{"compound": "AgGaI4", "space_group": "I-4, #82", "method": "r²SCAN", "V/N [Å³/atom]": 41.1}
{"compound": "dimolybdenum boride (Mo2B)", "space_group": "P-31m, #162", "method": "MS-PBEl", "V/N [Å³/atom]": 13.0, "experimental value": "Mo2B (I4/mcm): volume 12.15 Å³/atom (diffraction)"}
{"compound": "SrAgPdGe2", "space_group": "I-4m2, #119", "method": "PBEsol", "V/N [Å³/atom]": 20.0}
{"compound": "Co3NiMn4", "space_group": "Im-3m", "method": "r²SCAN", "V/N [Å³/atom]": 11.7}
{"compound": "calcium indate (CaIn2O4)", "space_group": "Fd-3m, #227", "system": "-1.2% (001) biaxial strain", "method": "r²SCAN+rVV10", "V/N [Å³/atom]": 14.1}
{"compound": "ZB indium phosphide", "system": "+1% (110) biaxial strain", "method": "LDA+SOC", "V/N [Å³/atom]": 25.0, "experimental value": "unstrained InP (F-43m): volume 25.41 Å³/atom (diffraction)"}
{"compound": "Mg2ZrIn5", "space_group": "C222, #21", "method": "PBEsol", "V/N [Å³/atom]": 22.8}
{"compound": "BaAuInGe2", "space_group": "I-4m2, #119", "method": "PBEsol", "V/N [Å³/atom]": 23.6}
{"compound": "Ti4Ru", "space_group": "I4/m", "method": "HSE06", "V/N [Å³/atom]": 16.0}
{"compound": "Be2AsN3", "space_group": "Cmc21", "system": "at 10 GPa", "method": "HSE06", "V/N [Å³/atom]": 8.2}
{"compound": "WO2", "space_group": "Fm-3m", "system": "-0.5% biaxial strain in the (001) plane", "method": "PBEsol", "V/N [Å³/atom]": 9.7, "experimental value": "unstrained WO2 (P21/c): volume 11.09 Å³/atom (diffraction)"}
{"compound": "NbAl2", "space_group": "Pmmn", "method": "MACE-MPA-0 (machine-learned potential)", "V/N [Å³/atom]": 16.5}
{"compound": "TlInTeS4", "space_group": "I-4, #82", "method": "PET-OMAD-S (machine-learned potential)", "V/N [Å³/atom]": 26.0}
{"compound": "titanium ditelluride (TiTe2)", "space_group": "Pbcn, #60", "method": "HSE12+SOC", "V/N [Å³/atom]": 27.1, "experimental value": "TiTe2 (P-3m1): volume 26.76 Å³/atom (diffraction)"}
{"compound": "Ga2Al3P3As2", "space_group": "R3m, #160", "system": "-0.5% (0001) biaxial strain", "method": "GFN1-xTB (tight binding)", "V/N [Å³/atom]": 21.9}
{"compound": "YPdP", "space_group": "P63/mmc", "system": "+2% biaxial strain in the (0001) plane", "method": "HSE06", "V/N [Å³/atom]": 19.1}
{"compound": "Nb2Cu", "space_group": "P4/nmm, #129", "method": "LDA", "V/N [Å³/atom]": 15.3}
{"compound": "MnZnSn2O6", "space_group": "R3, #146", "method": "r²SCAN+rVV10", "V/N [Å³/atom]": 11.6}
{"compound": "SrCo2As2", "space_group": "I4/mmm, #139", "method": "HSE06", "remark": "doubtful: it relaxed to a cell whose proportions differ from the given one's by over 8%", "V/N [Å³/atom]": 17.5}
{"compound": "D1a MoNi4", "method": "r²SCAN+rVV10", "V/N [Å³/atom]": 11.2, "experimental value": "volume 11.66 Å³/atom (diffraction)"}
{"compound": "Na2Hf2O5", "space_group": "C2/m, #12", "method": "r²SCAN", "V/N [Å³/atom]": 16.4}
{"compound": "ordered Mg0.5Hg0.5O", "space_group": "R-3m, #166", "system": "at p = 8 GPa", "method": "LAK", "V/N [Å³/atom]": 12.8}
{"compound": "Hf8CoRhZn2", "space_group": "I4/mmm, #139", "method": "r²SCAN+rVV10", "V/N [Å³/atom]": 18.7}
{"compound": "15R-SiC", "space_group": "R3m", "system": "-0.8% biaxial strain in the (11-20) plane", "method": "vdW-DF-C09", "V/N [Å³/atom]": 10.4, "experimental value": "unstrained SiC (P3m1): volume 10.34 Å³/atom (diffraction)"}
{"compound": "Ni2CuAl3", "space_group": "P-3m1", "method": "r²SCAN", "V/N [Å³/atom]": 12.1}
{"compound": "τ-MnAl", "space_group": "P4/mmm", "system": "-0.8% biaxial strain in the (110) plane", "method": "HSE06", "remark": "doubtful", "V/N [Å³/atom]": 15.0}
{"compound": "zinc-blende HgSe", "space_group": "F-43m", "system": "-1% biaxial strain in the (110) plane", "method": "Stillinger-Weber (force field)", "V/N [Å³/atom]": 27.9, "experimental value": "unstrained HgSe (F-43m): volume 28.15 Å³/atom (diffraction)"}
{"compound": "Sc2HfCu2", "space_group": "P-3m1", "method": "LDA", "V/N [Å³/atom]": 18.1}
{"compound": "CdZn3Te2Se2", "space_group": "Pmm2", "method": "Stillinger-Weber (force field)", "V/N [Å³/atom]": 26.8}
{"compound": "boron triiodide (BI3)", "space_group": "P6_3/m, #176", "system": "at p = 8 GPa", "method": "r²SCAN+D4", "V/N [Å³/atom]": 27.4, "experimental value": "BI3 (P63/m) at ambient pressure: volume 38.96 Å³/atom (diffraction)"}
{"compound": "YScO3", "space_group": "Imma", "method": "HSE06", "V/N [Å³/atom]": 12.5}
{"compound": "CsCl-type TiRu", "system": "-3% axial strain in the [111] direction", "method": "r²SCAN", "V/N [Å³/atom]": 14.3, "experimental value": "unstrained TiRu (Pm-3m): volume 14.42 Å³/atom (diffraction)"}